Calculated properties

cubic perovskite cesium zinc trifluoride by PBEsol → volume 14.8 Å^3/atom
tetragonal Ga₂Pt₅Sc (I4/mmm) by r2SCAN → volume 15.3 Å^3/atom
tetragonal Al₄Cu₃Pt (P4/mmm) by MACE-MPA-0 (machine-learned potential) → volume 13.6 Å^3/atom
cubic MnAgF₃ (Pm-3m) by PET-OMat-S (machine-learned potential) → volume 14.8 Å^3/atom
rhombohedral CuAgW₂Nb₄ (R-3m) by HSE06 → volume 16.7 Å^3/atom
monoclinic Al₇NiRh₂Ru₄ (C2/m), at 3 GPa by MACE-MPA-0 (machine-learned potential) → volume 13.1 Å^3/atom
rhombohedral NiVLa₂O₆ (R-3) by PET-OMat-S (machine-learned potential) (remark: not the ground state) → volume 12.2 Å^3/atom
monoclinic Ge₂Sn₃C₃ (Pm), uniaxial [100] strain of -0.75% by PET-OMAD-S (machine-learned potential) → volume 17.5 Å^3/atom
tetragonal InAg (P4mm), initial structure: P4mm by r2SCAN → volume 20.8 Å^3/atom
hexagonal InCoY₃S₇ (P6₃) by PBEsol → volume 20.0 Å^3/atom
orthorhombic InBiCa₂S₅ (Cmc2₁) by PET-OMat-S (machine-learned potential) → volume 24.0 Å^3/atom
ZrTiSn2Se2 (P4mm) by PBEsol → volume 20.6 Å^3/atom
tetragonal AlGa₆Li (P4/mmm), at 10 GPa by PET-OMat-S (machine-learned potential) → volume 15.2 Å^3/atom
tetragonal Al₅CoRu₅Nb (I-4m2), at 3 GPa by HSE06 → volume 13.1 Å^3/atom
orthorhombic GaIn₄PAs₄ (Imm2) by PBEsol → volume 26.5 Å^3/atom
triclinic C₆H₈B₂Te₄ (P-1), at 0.5 GPa by r2SCAN+D3(BJ) → volume 15.7 Å^3/atom
cubic RuNi (Pm-3m) by mBEEF → volume 11.9 Å^3/atom
monoclinic Pt₄Pd₅ (C2/m) by PBEsol → volume 14.7 Å^3/atom
triclinic C₆Al₂Cl₁₀N₂S₄ (P-1), at 1 GPa by r2SCAN+D3(BJ) → volume 20.5 Å^3/atom; vs experiment: C6Al2Cl10N2S4 (P-1) at ambient pressure: volume = 22.63 Å³/atom (293 K, diffraction)
MgCu2GeTe4 (Pmm2) by PBEsol → volume 28.0 Å^3/atom
monoclinic Sn₂Cd₂PSb₃ (C2), under biaxial strain of +1.2% in the (001) plane by MACE-MPA-0+D3(BJ) (machine-learned potential) → volume 32.0 Å^3/atom
R-niobium pentoxide (C2/m), uniaxial [001] strain of +2.4% by vdW-DF3-opt1 → volume 14.2 Å^3/atom; vs experiment: unstrained Nb2O5 (C2/m): volume = 14.64 Å³/atom (diffraction)
hexagonal Al₃Pt₂ (P6₃/mmc), at 6 GPa by MS-B86bl → volume 16.4 Å^3/atom
chalcopyrite copper aluminum disulfide (I-42d), under biaxial strain of -1% in the (110) plane by MACE-MPA-0 (machine-learned potential) → volume 18.6 Å^3/atom; vs experiment: unstrained CuAlS2 (I-42d): volume = 18.38 Å³/atom (diffraction)
Sc2CuAl3 (P3m1) by HSE06 → volume 18.0 Å^3/atom
HfSiSe (P4/nmm), +2% biaxial strain in the (100) plane by PET-OMat-S (machine-learned potential) → volume 18.9 Å^3/atom; vs experiment: unstrained HfSiSe (P4/nmm): volume = 18.27 Å³/atom (diffraction)
trigonal Gd₂CN₂O₂ (P-3m1), under biaxial strain of +1.5% in the (0001) plane by PBEsol → volume 14.5 Å^3/atom
Ga5In3N5As3 (Pm) by PBEsol → volume 17.0 Å^3/atom
tetragonal Ag₂Mg₃P₂S (P4/mmm), at 8 GPa by PET-OMAD-S (machine-learned potential) → volume 16.2 Å^3/atom
In2AlTeSe2 (Cm) by HSE06+D3 → volume 30.5 Å^3/atom
trigonal AlCuF₆ (P-3), under biaxial strain of -2.4% in the (0001) plane by MACE-MPA-0+D3(BJ) (machine-learned potential) → volume 11.1 Å^3/atom
tetragonal Al₄N₃Sb (P-4m2) by PET-OMat-S (machine-learned potential) → volume 14.4 Å^3/atom